crystal, symmetry, system, lab value, theory, theoretical direct band gap [eV]
triclinic ordered ZnSn₀.₅Si₀.₂₅Ge₀.₂₅N₂, "P1, triclinic", "-3% (001) biaxial strain, out-of-plane dimension fixed", -, DFT (PBE), 1.409
tetragonal CdSnO₂, "P4mm, tetragonal", -, -, HSE06@PBE, 1.480
GaSBr, -, "two-dimensional structure, strained +1% along both in-plane axes", -, DFT (PBEsol), 1.538
cubic perovskite CdTiO₃, "Pm3̄m, cubic", -, "CdTiO3 (Pnma): band gap 2.8 eV (powder, diffuse reflectance)", MS2, 0.969